Computed values

According to r2SCAN+D4, PNO (I212121) (+1.6% uniaxial strain along [100]) has a static dielectric constant of 6.0.
According to r2SCAN, CrAu₂Pd (P4/mmm) has a magnetic moment of 1.06 μB per atom.
At the PBEsol level, Pd₃Ni₃Cu₂AuIn₃ (P1̄) shows a volume of 14.4 Å³ per atom.
At the r2SCAN level, Mg₂ZrO₄ (C2/m) shows a volume of 12.9 Å³ per atom.
At the PBEsol level, MnPd₂PtO₆ (Cmmm) ((001) plane strained biaxially by -0.75%) shows a magnetic moment of 0.37 μB per atom.
According to PBEsol, Pb4HgTeSe4 (I4/m) has a bulk modulus of 52 GPa.
According to LDA, LuInAl₂O₆ (P3̄m1) has a calculated smallest direct gap of 2.908 eV.
In the lab, TiO2 (phase not stated) shows a refractive index of 2.6 (at 1060 nm, 298 K) and a size of the birefringence of 0.287 (single crystal). In the lab, TiO2 (rutile, P42/mnm) shows an electronic permittivity of 7.3 (square of refractive index). According to PBEsol, pyrite-type titanium dioxide has a mean electronic relative permittivity of 9.873, a long-wavelength refractive index (mean over directions) of 3.142 and a birefringence (extraordinary less ordinary index) of 0.000.
According to PBEsol, MgHfRhGa (F-43m) has a volume of 16.5 Å³ per atom.
At the LDA level, GaIn₄P₂As₃ (Imm2) ((001) plane strained biaxially by +1%) shows a volume of 25.6 Å³ per atom.
According to r2SCAN, SbNO (Cc) ((001) plane strained biaxially by +1%) has an energy relative to the unstrained cell of 0.371 meV/atom and a mean in-plane stress, positive in tension of 0.306 GPa.
According to PBEsol, Na₃ReO₄ (I4̄2m) (remark: doubtful: two programs disagree under PBEsol) has a birefringence (extraordinary less ordinary index) of -0.121.
According to optB88-vdW, BeCdZn₂S₄ (R3m) has a hole mass (harmonic mean over directions) of 0.530 m_e.
According to TASK, Al₃P₂Bi (P4̄m2) (lattice fixed to that of Al₃P₂Sb) has a calculated smallest direct gap of 0.866 eV.
According to PBEsol, RbAgTe (P6̄m2) (remark: without LO-TO splitting) has a highest zone-center phonon of 148 cm⁻¹.
According to HSE06, HfTiSi (P4/nmm) (remark: without LO-TO splitting) has a highest zone-center phonon of 365 cm⁻¹.
According to HSE06, LaRhNiGa₂ (I4̄m2) has an elastic constant C33 of 138.6 GPa, an elastic constant C44 of 53.15 GPa, a Poisson's ratio (Hill average) of 0.303, a longitudinal speed of sound in a polycrystal of 4.543 km/s, a transverse speed of sound in a polycrystal of 2.415 km/s and an elastic Debye temperature of 305.2 K.
At the PBEsol level, B2 YRh shows an elastic constant C44 of 40.84 GPa, a Poisson's ratio (Hill average) of 0.359, a longitudinal speed of sound in a polycrystal of 4.570 km/s, a transverse speed of sound in a polycrystal of 2.146 km/s and an elastic Debye temperature of 267.9 K.
According to r2SCAN, B4PAsSb2 (I-42m) (+1.5% biaxial strain in the (001) plane) has a strain normal to the (001) plane of -0.762 %.
According to r2SCAN, ScInGa2N4 (C2/m) (on the lattice of ScInAl2N4) has a mean distance to the nearest neighbour of 2.126 Å and a mean distance from the Ga site to its 6 nearest neighbours of 2.110 Å.
Experiment gives WOCl4 (I4) a formation enthalpy of -671.1 kJ/mol (298.15 K). According to rVV10, tungsten oxytetrachloride (I4) has a formation energy of -1.42 eV per atom.
According to PET-OMat-S+D3(BJ) (machine-learned potential), VBiO₅ (C2/c) ((001) plane strained biaxially by +0.75%) has a volume of 16.1 Å³ per atom.
According to r2SCAN, Li₂InGaS₄ (I4̄) has a hole mass (harmonic mean over directions) of 0.709 m_e.
At the r2SCAN+D3(BJ)-ATM level, SrBiO₃ (R3) shows a highest zone-centre vibration of the computed cell of 592.4 cm⁻¹.
At the HSE06 level, BaCdAu₂Ag (F222) shows a calculated band gap of 0.00 eV.
At the PBEsol level, KInS₂ (R3m) (remark: doubtful) shows a hole mass (harmonic mean over directions) of 0.797 m_e.
As measured, SnSe2 (CdI2 type, P-3m1) at ambient pressure has a band gap of 1.03 eV (single crystal, 77 K, indirect, forbidden transitions, phonon energy ignored, optical absorption edge). At the HSE06+D3(BJ) level, CdI2-type tin diselenide (at p = 1 GPa) shows a calculated band gap of 1.19 eV.
In the lab, InAs (P63mc) shows a highest zone-centre phonon of 217.2 cm⁻¹ (nanostructure, 78 K, Raman scattering). According to PBEsol, WZ indium arsenide (uniaxial strain ε = +1.6% along [0001]) (remark: without LO-TO splitting) has a highest zone-center phonon of 209 cm⁻¹.
At the SOGGA level, SrCa₂Zn₂ (Cmmm) shows a volume of 30.4 Å³ per atom.
According to PBEsol, Na₂CuBi (Cmcm) has a volume of 25.1 Å³ per atom.
According to PBEsol, RbIrTe₂ (P3̄m1) has a formation energy of -0.51 eV per atom.
According to r2SCAN, GdAgO₂ (R3̄m) has a volume of 17.2 Å³ per atom.